DFT results

Crystal & Space group & Theory & Remark & Volume [Å³ per atom] & experimental value \\
\hline
ordered AgBS$_{0.5}$Se$_{1.5}$ & C2 & DFT (PBEsol) & - & 18 & - \\
AlRuZr$_4$C$_2$ & P-6m2 & PET-OMat-S (machine-learned potential) & - & 17 & - \\
LaPdGa2Al4 & P4/mmm & PET-MAD-S 1.6 (machine-learned potential) & - & 19 & - \\
BiInRbCsI$_6$ & R3 & r²SCAN0 & - & 49 & - \\
MoHf$_2$C$_2$N & Imm2 & MACE-MPA-0 (machine-learned potential) & - & 12 & - \\
HfZrSe10 & Amm2 & rVV10 & - & 27 & - \\
AlGaBAs$_3$ & Pm & PET-OMat-S (machine-learned potential) & - & 20 & - \\
CuNiPdLa$_2$ & P2$_1$/m & PET-OMat-S (machine-learned potential) & - & 22 & - \\
Co$_3$TaSc$_2$ & P4/mmm & DFT (PBEsol) & - & 15 & - \\
AlCu$_2$Ba & Pmmn & vdW-DF2 & - & 25 & - \\
Ca2LaYAg2Te6 & C2/m & DFT (r2SCAN) & - & 31 & - \\
cubic CdO2 & Pa-3 & DFT (PBEsol) & - & 13 & - \\
WNb$_2$SiGe & Pmc2$_1$ & DFT (LDA) & - & 15 & - \\
Zn$_3$Zr$_2$ & Fdd2 & PET-OMAD-S (machine-learned potential) & - & 17 & - \\
ZrHf$_2$S$_5$Te & P1 & HSE06+D3 & - & 25 & - \\
Ca2PdPtO6 & P312 & LAK & - & 14 & - \\
Na2ScSbSe2S2 & P2/m & vdW-DF & - & 25 & - \\
AgLa$_6$Mg$_5$ & Cmmm & DFT (PBEsol) & - & 29 & - \\
BaSbSe$_2$F & P2$_1$/c & SevenNet-0+D3(BJ) (machine-learned potential) & - & 26 & BaSbSe2F (P-1): volume = 26.88 Å³/atom (293 K, diffraction) \\
Sc$_3$As$_2$S & C2/m & DFT (r2SCAN) & - & 20 & - \\
CoRh$_2$Ti & C2/m & GAM & doubtful & 14 & - \\
In$_2$Ag$_3$Au$_4$ & C2/m & SevenNet-l3i5 (machine-learned potential) & - & 19 & - \\
VNb$_3$B$_4$ & Cm & PET-MAD-S 1.6 (machine-learned potential) & - & 11 & - \\
B2 PtAl & Pm-3m & DFT (PBEsol) & - & 14 & - \\
GaAl$_5$AsP$_5$ & R3 & DFT (PBEsol) & - & 21 & - \\
Hf4Pd & I4/mmm & MACE-MPA-0 (machine-learned potential) & - & 21 & - \\
PtPd4Bi & C2/m & DFT (r2SCAN) & - & 16 & - \\
lanthanum aluminate (LaAlO$_3$) & Imma & DFT (r2SCAN) & - & 11 & LaAlO3 (Pm-3m): volume = 11.11 Å³/atom (diffraction) \\
TaVPd10 & C2/m & DFT (r2SCAN) & - & 15 & - \\
Sr2HfSe4 & P21/m & MACE-MPA-0+D3(BJ) (machine-learned potential) & - & 30 & - \\
Ti2CrIr & Fm-3m & MACE-MPA-0 (machine-learned potential) & - & 14 & - \\
InGeTe$_3$ & P2$_1$/m & DFT (PBEsol) & - & 30 & - \\